First-principles data

crystal, space group, system, theory, result, expt.
F22HgMo4Na11, "P-1, No. 2", -, r2SCAN+U, computed min. direct gap 2.07 eV, -
Al2B3LaO9, "P321, No. 150", "gap: HSE06, wavelength: 589, thickness: 500", "an independent-particle absorption spectrum (r2SCAN, shifted to HSE06's gap)", computed absorption onset offset E_onset − Eg 0.31 eV; spread of the absorption onset energy E_onset between polarisations 0.10 eV; absorption coefficient at 589 nm 0.00 per μm; theoretical maximum solar cell efficiency for a film 500 nm thick 0.0 %; Abbe value 78.5, -
FePS, "P2_1/c, No. 14", -, Slack's formula on r2SCAN's elastic constants, Slack-model lattice thermal conductivity κL at 300 K 65.8 W m-1 K-1, -
Cu3F11K2, "Immm, No. 71", -, r²SCAN, net magnetization 0.0 Bohr magnetons per atom, -
Br4CdSV2, "P-3m1, No. 164", -, r2SCAN+rVV10, formation energy per atom -1.2 eV per atom, -
Ca2FeLiN2, "P4_2/mcm, No. 132", -, r²SCAN, density 3.05 g/cm³; decomposition energy (negative if stable) 41 meV/atom; E_coh per atom 4.05 eV per atom; D(EF) 0.15 per eV per atom, -
GdTa5Os4, P4/m, -, r²SCAN, density 17.76 g/cm³; E_coh per atom 7.91 eV per atom; D(EF) 0.27 per eV per atom, -
Fe3S4, "I-42m, No. 121", element: Fe, PBEsol+U+V (U and V by linear response), maximum local magnetic moment (PBEsol+U+V) 3.65 μ_B, -
ZnSiSb2, I-42d, -, r2SCAN+rVV10, net magnetization 0.0 Bohr magnetons per atom, -
Ba(N3)Cl, P21/m, -, r2SCAN+rVV10, net magnetization 0.0 Bohr magnetons per atom, -
Li2SO4·H2O, "P2_1, No. 4", -, PBE, cell volume per atom 11 Å^3/atom, volume = 10.33 Å³/atom (diffraction)
IrRhSi, "Pnma, No. 62", -, r²SCAN, density 13.38 g/cm³; E_coh per atom 6.38 eV per atom; D(EF) 0.55 per eV per atom, -